Simulation summary

| compound | symmetry | system | functional | remark | result | expt. |
|---|---|---|---|---|---|---|
| CuPSe | Pmn21 | - | DFT (PBEsol) | without LO-TO splitting | highest Γ-point phonon frequency 363 cm-1 | - |
| tetragonal LiO | P4<sub>2</sub>/mnm | -1% biaxial strain in the (001) plane | DFT (LDA) | - | mean atomic volume 9 Å³ per atom | unstrained LiO (P63/mmc): volume = 8.47 Å³/atom (diffraction) |